La3LuSe6 (Pnnm): calculated and measured properties

Band gap: calculated: PBE0 1.72 eV; optB88-vdW 0.49 eV; r2SCAN with spin-orbit coupling, on the r2SCAN+rVV10 structure 0.65 eV; r2SCAN+D3 0.71 eV; revPBE 0.61 eV; HSE06 1.06 eV; PBEsol 0.21 eV; PBEsol-1/2, on the r2SCAN+rVV10 structure 1.76 eV; r2SCAN+D4 0.74 eV; vdW-DF-cx 0.28 eV; LDA 0.11 eV; r2SCAN 0.77 eV; r2SCAN0, on the r2SCAN+rVV10 structure 1.90 eV; PBE 0.47 eV | expt.: 1.26 eV (powder, diffuse reflectance)
Volume: calculated: AM05 26.38 Å³/atom; RPBE 28.47 Å³/atom; vdW-DF2 29.84 Å³/atom; PBEsol 26.21 Å³/atom; optB86b-vdW 26.88 Å³/atom; vdW-DF-cx 26.43 Å³/atom; PBE 27.54 Å³/atom; r2SCAN 27.43 Å³/atom; LDA 25.51 Å³/atom; HSE06 27.28 Å³/atom; r2SCAN+D4 27.15 Å³/atom; vdW-DF3-opt2 26.78 Å³/atom; BLYP 29.26 Å³/atom; PBE0 27.29 Å³/atom | expt.: 26.68 Å³/atom (193 K, diffraction)